{"compound": "Sn3S3Se2Te", "space_group": "R3", "method": "DFT-LDA", "volume [Å³/atom]": 24.1}
{"compound": "Be4SeS3", "space_group": "Amm2, no. 38", "method": "B1WC", "volume [Å³/atom]": 15.4}
{"compound": "Ba2MgAl7", "space_group": "P-4m2, no. 115", "method": "GGA-PBEsol", "volume [Å³/atom]": 23.6}
{"compound": "V4CoAg", "space_group": "P4/mmm, no. 123", "method": "GGA-PBEsol", "volume [Å³/atom]": 13.1}
{"compound": "CdZn4O5", "space_group": "I-4m2", "method": "DFT-LDA", "volume [Å³/atom]": 12.3}
{"compound": "Al2BiSbTe4", "space_group": "P2/m", "system": "at 2 GPa", "method": "MACE-MPA-0 (machine-learned potential)", "remark": "doubtful: it relaxed to a cell whose proportions differ from the given one's by over 8%", "volume [Å³/atom]": 27.3}
{"compound": "Zr2Ir", "space_group": "I4/mcm", "method": "r2SCAN+SOC", "volume [Å³/atom]": 20.4}
{"compound": "Y2Ir2Ga", "space_group": "Immm, no. 71", "method": "SevenNet-0 (machine-learned potential)", "volume [Å³/atom]": 20.5}
{"compound": "dolomite CaMgC2O6", "method": "vdW-DF3-opt1", "volume [Å³/atom]": 10.6, "observed": "volume 10.72 Å³/atom (diffraction)"}
{"compound": "CdZn4Se4Te", "space_group": "Cm, no. 8", "method": "HSE", "volume [Å³/atom]": 25.4}
{"compound": "NbRh", "space_group": "P4/mmm, no. 123", "system": "+0.8% biaxial strain in the (100) plane", "method": "BEEF-vdW", "volume [Å³/atom]": 16.2, "observed": "unstrained NbRh (P4/mmm): volume 15.38 Å³/atom (diffraction)"}
{"compound": "cubic Na3Sb", "space_group": "Fm-3m", "system": "-0.5% uniaxial strain along [001]", "method": "vdW-DF3-opt1", "volume [Å³/atom]": 25.6, "observed": "unstrained Na3Sb (P63/mmc): volume 29.48 Å³/atom (diffraction)"}